When ordered CsMg0.5Cd0.5Sb0.75As0.25 [Fmm2] (at 0.5 GPa) is calculated with MS-B86bl, the direction-averaged hole mass mh (harmonic mean) is 0.410 m_0.
When AuPd2Pt [P4/mmm] (+1% equibiaxial strain in (001)) is calculated with r2SCAN+SOC (remark: doubtful), the E_strained − E_unstrained is 1.223 meV/atom.
We ran r2SCAN meta-GGA on Al4Pt3Ni3Co2 [Pm] (at 10 GPa) and found that its mean density of states in a window of roughly ±0.4 eV centred on EF is 0.575 states/eV per atom, its degree of spin polarisation around EF is -29.32 % and its maximum spin magnetic moment on a single atom is 1.711 μ_B.
We ran DFT-LDA on PbGa8 [I4/mmm] (remark: doubtful) and found that its mean density of states in a window of roughly ±0.2 eV centred on EF is 0.399 states/eV per atom.
We ran PET-OMat-S (machine-learned potential) on Ir2Ni2Ge3Si [Pm] (remark: without LO-TO splitting) and found that its ω_max(Γ) is 353 cm-1.
We ran SCAN on SnRuLa3 [Pm-3m] and found that its mean density of states in a window of roughly ±0.2 eV centred on EF is 0.516 states/eV per atom.
We ran mBEEF on VCr4Se8 [P-3m1] and found that its mean density of states in a window of roughly ±0.4 eV centred on EF is 0.366 states/eV per atom, its degree of spin polarisation around EF is 80.80 % and its maximum spin magnetic moment on a single atom is 3.082 μ_B.
We ran DFT (PBEsol) on Ni3Au2AgPb2 [Amm2] and found that its V/N is 18 Å³/atom.
We ran revTPSS on Li4OBr2 [I4/mmm] and found that its theoretical direct gap Eg,dir is 5.215 eV.
We ran r2SCANh on Ge6Se5Te [C2/m] and found that its theoretical direct gap Eg,dir is 0.466 eV.
When CoPbNaH6 [F-43m] is calculated with DFT (PBEsol), the incompressibility is 44 GPa.
We ran r2SCAN meta-GGA on Sn2TiWSe8 [C2/m] (+0.5% equibiaxial strain in (001)) and found that its cell length a is 13.13 Å, its cell length b is 7.863 Å, its cell parameter along the c axis is 7.197 Å, its D_calc is 5.880 g/cm³, its mean nearest-neighbour (NN) spacing is 2.583 Å and its shortest Sn–X distance (X in the first shell) is 2.748 Å.
When TlHBr2 [I4/mcm] (+1.5% shear strain between [110] and [001]) is calculated with GLLB-SC, the effective mass of electrons is 0.36 m_0.
When Cd6TeS5 [P31m] is calculated with Stillinger-Weber (force field), the lowest zone-centre optic mode frequency (negative when imaginary) is 84.53 cm-1.
When elemental selenium [C2/m] is calculated with PBEsol+D3, the V/N is 26 Å³/atom. Measurements on Se (P21/c) find a volume of 28.47 Å³/atom (173 K, diffraction).
When ScInGaAlO6 [R3] is calculated with SevenNet-0+D3(BJ) (machine-learned potential), the Hill-averaged shear modulus GH is 74.74 GPa, the Hill-averaged Young's modulus is 192.7 GPa, the elastic constant C11 is 317.0 GPa, the elastic constant C12 is 160.3 GPa, the elastic constant C13 is 72.83 GPa and the elastic constant C33 is 197.6 GPa.